Simulation summary

* BaCaAg2As2 (space group P-3m1, trigonal): r2SCAN+SOC E_f -0.91 eV atom⁻¹
* GeIBr2 (space group C2/m, monoclinic), under an applied pressure of 8 GPa: HSE06+D3 V/N 27.1 Å^3/atom
* TaPt2 (space group Cmcm): SevenNet-0 (machine-learned potential) V/N 16.5 Å^3/atom; vs experiment: volume 15.90 Å³/atom (diffraction)
* TaNiSi (space group P-62m): HSE06 calculated bandgap energy 0.00 eV
* hexagonal BN, -2.4% isotropic strain within the (0001) plane: rev-vdW-DF2 V/N 8.5 Å^3/atom; vs experiment: unstrained BN (P63/mmc): volume 9.04 Å³/atom (diffraction)
* γ''-NbNi3, under uniaxial strain of +1% in the [110] direction: HISS calculated bandgap energy 0.00 eV
* La2PtMgN (space group P4/mmm, tetragonal): optB86b-vdW DOS near E_F (about ±0.2 eV) 0.519 states/eV per atom
* Y2Rh3Zn (space group R-3m, rhombohedral): PBEsol B_0 146 GPa
* BaHfAs2O8 (space group C2/m): DD-r2SCANH calculated direct gap E_g,dir 7.863 eV
* ScTiRh (space group P-62m, hexagonal): r²SCAN (remark: doubtful) phonon-limited basal-plane resistivity at room temperature 284.7 μΩ cm, ρ_c (phonon-limited, 300 K) 92.83 μΩ cm, λ_ep 1.231, conduction-electron mean free path at room temperature 1.071 nm
* Ba2Ca2Ag4AsP3 (space group Cm, monoclinic): GAM (remark: doubtful: it includes the strain energy of another functional's geometry) E_f -0.35 eV atom⁻¹
* Co3Al2Ga (space group P-3m1): r²SCAN polycrystalline longitudinal sound velocity 7.058 km s⁻¹, speed of sound (shear waves, polycrystal) 4.105 km s⁻¹, Debye characteristic temperature from elastic data 604.0 K
* BaCa3SbTe2Cl (space group Immm, orthorhombic): mBEEF calculated bandgap energy 1.23 eV
* HfTiZr2S6Se2 (space group Cm, monoclinic): optPBE-vdW hole conductivity effective mass (directional harmonic mean) 0.296 m₀
* LiAgAl2Se4 (space group I-42m, tetragonal), sheared by +5.4% between the [110] and [001] axes: r²SCAN lowest optical-branch frequency at the BZ center (negative for an imaginary mode) 56.09 cm⁻¹, average electronic part of the relative permittivity 5.298, orientationally averaged refractive index in the long-wavelength limit 2.302
* LiAgAl2 (space group P4/mmm, tetragonal): PET-OMat-S (machine-learned potential) (remark: without LO-TO splitting) highest Γ-point phonon frequency 401 cm⁻¹
* CdBi2Te2Se2 (space group C2), on the lattice of CdIn2Te2Se2: PBEsol lowest optical-branch frequency at the BZ center (negative for an imaginary mode) -27.58 cm⁻¹
* VPt2 (space group Cmcm, orthorhombic): LDA (remark: doubtful: it includes the strain energy of another functional's geometry) E_f -0.52 eV atom⁻¹; vs experiment: VPt2 (Immm): formation enthalpy -111.6 kJ/mol (direct synthesis calorimetry at 1473 K)
* RbKCa2As2 (space group P4mm, tetragonal), at the lattice parameters of RbKCa2P2: GW (G₀W₀@HSE06) calculated direct gap E_g,dir 2.985 eV
* InTiPt6 (space group P4/mmm, tetragonal): HSE06 elastic modulus C33 313.9 GPa, elastic modulus C44 105.8 GPa, polycrystalline Poisson's ratio ν (Hill average) 0.337, polycrystalline longitudinal sound velocity 4.437 km s⁻¹, speed of sound (shear waves, polycrystal) 2.200 km s⁻¹, Debye characteristic temperature from elastic data 294.8 K
* Na5PS (space group P4/mmm, tetragonal): HSE06 ρ_calc 1.927 g/cc, mean nearest-neighbour distance 2.884 Å, lattice constant a 4.684 Å, length of lattice vector c 6.989 Å, mean first-shell distance at the Na site 3.122 Å
* In3AlP4 (space group I-42m, tetragonal), -2.4% isotropic strain within the (100) plane: PBEsol (remark: without LO-TO splitting) highest Γ-point phonon frequency 425 cm⁻¹
* Y2GeC (space group R-3m, rhombohedral), at the lattice parameters of Y2SnC: LDA (VWN) DOS near E_F (about ±0.2 eV) 0.316 states/eV per atom, average v_F 5.591 10⁵ m/s
* CoAl2 (space group P4/mmm, tetragonal): HSE06 E_f -0.29 eV atom⁻¹